{"formula": "defect chalcopyrite ZnGa2S4", "sg": "I-4", "case": "-2% biaxial strain in the (001) plane", "xc": "HSE06@PBE", "computed band gap [eV]": 3.50}
{"formula": "rhombohedral AlBAs2", "sg": "R3m", "xc": "LDA", "computed band gap [eV]": 0.52}
{"formula": "cubic BP", "experimental value": "band gap 2.0 eV (zinc blende)", "xc": "PBE0@PBE", "computed band gap [eV]": 2.59}
{"formula": "FeSbO4", "sg": "Cmmm", "case": "-1.2% uniaxial strain along [010]", "xc": "rSCAN", "computed band gap [eV]": 1.45}
{"formula": "orthorhombic BeS2", "sg": "Cccm", "xc": "r2SCAN", "computed band gap [eV]": 1.43}
{"formula": "α-quartz SiO2", "sg": "P3_221", "case": "under uniaxial strain of +1% in the [0001] direction", "experimental value": "unstrained SiO2 (quartz, P3121): band gap 9.0 eV (approximate)", "xc": "HSE06@PBE", "computed band gap [eV]": 7.65}
{"formula": "triclinic Pb2SSe", "sg": "P-1", "case": "P-1-type ordering", "experimental value": "PbS0.5Se0.5 (alloy, Fm-3m): band gap 0.33 eV (300 K)", "xc": "PBEsol0", "computed band gap [eV]": 1.15}
{"formula": "rhombohedral Li4PCl", "sg": "R-3m", "xc": "PBEsol", "computed band gap [eV]": 0.62}
{"formula": "cubic Ru2Cu", "sg": "Fm-3m", "xc": "PBE", "computed band gap [eV]": 0.00}
{"formula": "orthorhombic HfSnO4", "sg": "Cmmm", "xc": "PBEsol", "computed band gap [eV]": 2.08}
{"formula": "rhombohedral CsLaS2", "sg": "R-3m", "case": "(0001) plane strained biaxially by +3%", "xc": "HSE06@PBE", "computed band gap [eV]": 3.37}
{"formula": "WMoS2Te2", "case": "2D sheet, in-plane strain: +2.4%, biaxial", "xc": "HSE06@PBE", "computed band gap [eV]": 1.39}
{"formula": "monoclinic SnGe4SiN8", "sg": "C2/m", "case": "(010) plane strained biaxially by -1.2%", "xc": "HSE06@PBE", "computed band gap [eV]": 2.67}
{"formula": "trigonal In2Ga3AlN6", "sg": "P3m1", "xc": "PBE0@PBE", "computed band gap [eV]": 2.47}
{"formula": "monoclinic Pt4SSe4Te3", "sg": "Pm", "xc": "PBE+D3(BJ)", "computed band gap [eV]": 0.00}
{"formula": "orthorhombic KBiF4", "sg": "Cmmm", "xc": "PBEsol", "computed band gap [eV]": 3.18}
{"formula": "orthorhombic V2O5", "sg": "Cmcm", "experimental value": "V2O5 (Pmmn): band gap 2.06 eV (powder, diffuse reflectance)", "xc": "PBE+D3(BJ)", "computed band gap [eV]": 2.08}
{"formula": "PbHg3SeTe3", "sg": "P4/mmm", "case": "on the lattice of CdHg3SeTe3", "xc": "PBEsol+D3", "computed band gap [eV]": 0.00}
{"formula": "YLuSi2O7", "sg": "C2", "xc": "r2SCAN", "computed band gap [eV]": 5.38}
{"formula": "tetragonal NiAs2O4", "sg": "P4_2/mbc", "xc": "r2SCAN", "computed band gap [eV]": 1.98}
{"formula": "monoclinic In6Se7", "sg": "P2_1/m", "case": "P = 1 GPa", "experimental value": "In6Se7 (monoclinic, In6Te7 type, P21/m) at ambient pressure: band gap 0.34 eV (indirect)", "xc": "LDA", "computed band gap [eV]": 0.00}
{"formula": "HfZrTi2O8", "sg": "Pm", "case": "+0.75% uniaxial strain along [010]", "xc": "HSE06+D3(BJ)", "computed band gap [eV]": 4.29}
{"formula": "orthorhombic CdHg3STe3", "sg": "Pmm2", "case": "under uniaxial strain of +1.5% in the [100] direction", "xc": "HSE06", "remark": "doubtful: the step to a band edge, which was taken from another method's bands, may not hold here", "computed band gap [eV]": 0.00}
{"formula": "tetragonal YOCl", "sg": "P4/nmm", "xc": "HSE06", "computed band gap [eV]": 6.55}